Simulation summary

- Zn3S2Se in I-4m2: GLLB-SC electron effective mass m* 0.17 m_0
- CSi₃O₈ in #65: DFT-PBEsol electron effective mass m* 0.54 m_0
- ordered Sn₀.₂₅Si₀.₇₅O₂ in #42: DFT-PBE electron effective mass m* 0.83 m_0
- Hf₃S₄Se₂, two-dimensional structure, -0.75% in-plane biaxial strain: DFT-r2SCAN (remark: doubtful) electron effective mass m* 0.41 m_0
- sodium lithium sulfide Na₂LiS₃ in #38, biaxially strained by +2% in the (001) plane: DFT-PBEsol electron effective mass m* 0.35 m_0
- AgZn₃SbO₆ in #167: DFT-PBE electron effective mass m* 0.25 m_0
- CaCO₃ in #62, biaxially strained by -0.8% in the (001) plane: DFT-r2SCAN electron effective mass m* 1.29 m_0
- Ag₂PbGeTe₄ in #40, under biaxial strain of -2.4% in the (001) plane, other dimensions fixed: DFT-r2SCAN electron effective mass m* 0.57 m_0
- ordered In₀.₅Al₀.₅Sb in #115, under uniaxial strain of +0.5% in the [100] direction: mBJ (remark: doubtful) electron effective mass m* 0.08 m_0
- NaBaZrBiO₆ in #129, -1.5% axial strain along [110] at fixed cross-section: DFT-r2SCAN electron effective mass m* 0.38 m_0
- lead hafnium titanium oxide Pb₃HfTi₂O₉ in #65, pressure: 8 GPa: optB88-vdW (remark: doubtful) electron effective mass m* 0.70 m_0
- ordered AlSe₀.₅S₀.₅ in #187: PBE+D3 electron effective mass m* 0.51 m_0
- cubic SrTiO₃, biaxially strained by +2% in the (001) plane: DFT-PBEsol electron effective mass m* 0.57 m_0; vs measured: SrTiO3 (Pm-3m): electron mass = 1.5 mₑ (a cyclotron mass, at a low temperature, by quantum oscillations, on electron-doped single crystals)
- SnC3O8 in C2: DFT-PBE electron effective mass m* 0.67 m_0
- GaAl₃PAs₃ in #8: DFT-PBE (remark: doubtful) electron effective mass m* 0.12 m_0
- copper gallium aluminum telluride Cu₂GaAlTe₄ in #82, under uniaxial strain of -1.2% in the [100] direction: DFT-PBE electron effective mass m* 0.06 m_0
- ordered Ti₀.₅Zr₀.₅O₂ in #166: DFT-PBE electron effective mass m* 1.01 m_0
- Pb4S2SeTe in Pmm2: DFT-PBE (remark: doubtful: the gap is so narrow that the bands may be inverted) electron effective mass m* 0.18 m_0
- RbLaHfZrO6 in Cm, +3% shear strain between [010] and [001]: DFT-PBE (remark: doubtful) electron effective mass m* 0.79 m_0
- cadmium mercury beryllium telluride CdHgBeTe₃ in #156, under uniaxial strain of +0.75% in the [11̄00] direction: DFT-PBE electron effective mass m* 0.05 m_0
- potassium platinum carbide K₂PtC₂ in #164, biaxially strained by -2% in the (0001) plane: DFT-PBEsol (remark: doubtful: the differences between the cells may be largely numerical noise or rounding) electron effective mass m* 0.24 m_0
- BTiN₂Cl in #119: DFT-r2SCAN (remark: doubtful) electron effective mass m* 1.72 m_0
- iron titanium oxide Fe₂TiO₅ in #36, under uniaxial strain of +1.5% in the [100] direction: DFT-PBE electron effective mass m* 2.15 m_0
- PbGeSSe in #6: LAK electron effective mass m* 0.45 m_0